PBEsol+D3(BJ) run on CsCl-type cesium iodide (Pm-3m, no. 221), at 3 GPa finished: volume = 37.4 A^3/atom; vs lab value: CsI (Pm-3m) at ambient pressure: volume 47.62 Å³/atom (diffraction)
r²SCAN+rVV10 run on ZrGeSi (F222, no. 22) finished: volume = 17.2 A^3/atom
PBEsol run on AgCoSn (I4/mmm) finished: volume = 16.3 A^3/atom
PBEsol run on ordered Sc0.8Al0.2N (I4/m, no. 87) finished: volume = 10.6 A^3/atom
PET-OMat-S (machine-learned potential) run on Au2Cu2BiSb (I4mm) finished: volume = 19.8 A^3/atom
MACE-MPA-0 (machine-learned potential) run on SnGe2SeTe2 (Imm2, no. 44), +3.6% biaxial strain in the (001) plane finished: volume = 29.5 A^3/atom
MACE-MPA-0 (machine-learned potential) run on ordered Cd0.25Zn0.75O (P3m1, no. 156) finished: volume = 13.5 A^3/atom
AM05 run on Hf2TiSiO8 (I-4m2), +1.2% uniaxial strain along [110] finished: volume = 11.4 A^3/atom
PBE run on Sn2ZnSeTe2 (P-3m1, no. 164) finished: volume = 28.1 A^3/atom
LDA run on Ge9C (R3m, no. 160) finished: volume = 20.1 A^3/atom
PBEsol run on Si5C3 (P-43m, no. 215) finished: volume = 12.5 A^3/atom
PBE+D3(BJ) run on ordered WSe0.5Te1.5 (P-3m1, no. 164), at 4 GPa finished: volume = 21.5 A^3/atom
PET-MAD-S 1.6 (machine-learned potential) run on MgPbZn3S5 (R3m, no. 160) finished: volume = 22.6 A^3/atom
PBEsol run on In (C2/m) finished: volume = 25.7 A^3/atom; vs lab value: In (I4/mmm): volume 26.02 Å³/atom (diffraction)
PET-OMat-S (machine-learned potential) run on Sn2Si2Ge3C (Cm) finished: volume = 22.0 A^3/atom
LDA run on TiTaGe2Si2 (F222, no. 22) finished: volume = 14.6 A^3/atom
MACE-MPA-0 (machine-learned potential) run on Bi2IrAlO6 (P4/mmm, no. 123) finished: volume = 11.8 A^3/atom
SevenNet-l3i5 (machine-learned potential) run on Cr2MnSb3 (P-3m1), -1% biaxial strain in the (0001) plane finished: volume = 20.1 A^3/atom
PBE run on YCoGa (Pnma) finished: volume = 17.9 A^3/atom
PBEsol run on LuScMn4O8 (C2/m, no. 12) (remark: not the ground state) finished: volume = 11.9 A^3/atom
r²SCAN+D4 run on BiSbTe3 (R3m) finished: volume = 34.1 A^3/atom
RPBE run on CuGaSSe (Cc, no. 9), -2.4% biaxial strain in the (100) plane finished: volume = 21.6 A^3/atom
CHGNet 0.3.0 (machine-learned potential) run on Zr3TaAl2C2 (P3m1, no. 156), +1.5% uniaxial strain along [0001] finished: volume = 16.6 A^3/atom
PBEsol run on TaNbW2O8 (Cmm2, no. 35), -2% biaxial strain in the (010) plane finished: volume = 11.0 A^3/atom
PBE run on Cd2SeS (R3m) finished: volume = 27.9 A^3/atom
r2SCAN run on rutile GeO2 (P42/mnm), +1% biaxial strain in the (001) plane finished: volume = 9.5 A^3/atom; vs lab value: unstrained GeO2 (P42/mnm): volume 9.21 Å³/atom (diffraction)
SevenNet-0+D3(BJ) (machine-learned potential) run on SrTiO3 (P4mm) finished: volume = 12.0 A^3/atom; vs lab value: SrTiO3 (Pm-3m): volume 11.91 Å³/atom (diffraction)
PBE run on Cd2SeTe (P3m1) finished: volume = 33.0 A^3/atom
MACE-MPA-0 (machine-learned potential) run on NbCrPb (P-62m) (remark: doubtful: it relaxed to a cell whose proportions differ from the given one's by over 8%) finished: volume = 19.2 A^3/atom
LDA run on Sn5Si3 (P1), -1.6% biaxial strain in the (001) plane finished: volume = 24.4 A^3/atom
MACE-MPA-0 (machine-learned potential) run on TiSi2O6 (C2, no. 5) finished: volume = 15.2 A^3/atom
r²SCAN+rVV10 run on rock-salt LaSb (Fm-3m) finished: volume = 34.9 A^3/atom; vs lab value: volume 34.17 Å³/atom (diffraction)